Computed values

Q: What does GW (G0W0@PBE) give for In3ScN4 (P3m1)?
A: The theoretical band gap Eg is 1.0 eV.

Task: estimate the PBE result for Tm₂CoGe₂ (C2/m, no. 12).
Answer: ΔEf -0.8 eV per atom

Q: What does PBEsol give for Fe₅Pt₃Ni₄ (Pm, no. 6) (-2.4% (001) biaxial strain)?
A: The average volume per atom is 12 A^3/atom.

Task: estimate the RPBE result for ZrO2 (P42/nmc).
Answer: average volume per atom 12 A^3/atom
In the lab, it shows a volume of 11.16 Å³/atom (diffraction).

Task: estimate the PBE result for bcc Fe (Im3̄m, no. 229) (at a pressure of 8 GPa).
Answer: net magnetization 2.2 μB/atom
In the lab, Fe (Im-3m) at ambient pressure shows a saturation moment per atom of 2.2 μB (bulk).

Q: What does LAK give for In₃GaP₄ (R3m, no. 160) (-2.4% biaxial (0001) strain at constant perpendicular cell length)?
A: The mh* (harmonic average over directions) is 0.267 m₀.

Q: What does EAM (force field) give for WCo₃PtNi₃ (P4̄m2, no. 115) (under uniaxial strain of +2% in the [110] direction, other dimensions fixed)?
A: The energy relative to the unstrained structure is 4.065 meV/atom and the uniaxial tensile stress (negative in compression) is 5.309 GPa.

Task: estimate the EAM (force field) result for Fe₃CoPt₄Ni₄ (Pmm2, no. 25) (uniaxially strained by +2% along [100]).
Answer: energy relative to the unstrained structure 1.265 meV/atom and uniaxial tensile stress (negative in compression) 1.715 GPa